Simulation summary

compound; symmetry; method; result; observed
corundum-type Mg4Ta2O9; P-3c1; PBE+D3; highest Γ-point phonon frequency including LO-TO splitting 800 cm⁻¹; -
monoclinic HfO2; P21/c; optB88-vdW; "lattice parameter along the a axis 5.132 Å; unit cell dimension b 5.207 Å; cell length c 5.312 Å; lattice parameter β 99.43 degrees"; a = 5.117, b = 5.175, c = 5.291 Å (on the paper's own axes)
cubic perovskite barium iridium trioxide; -; DFT (LDA); net magnetization 0.00 μ_B/atom; BaIrO3 (9R, C2/m): saturation moment per atom 0.006 μB (single crystal, weak ferromagnetism, approximate, below Tc)
lithium perchlorate; Pnma; SCAN; atomic volume 11.6 Å^3/atom; volume 11.91 Å³/atom (173 K, diffraction)